First-principles data

In experiments on WSeS (P3m1), the optical gap is 1.9 eV (film, 1 layer, 0 K, photoluminescence). Within LDA (VWN), tungsten sulfide selenide in Cm is found to have a computed Eg of 0.96 eV.
a (11-20)-oriented Ir2MgSn2 surface in P-3m1 (8.9 Å film) was studied in vdW-DF-cx, where its work function Φ equals 4.45 eV.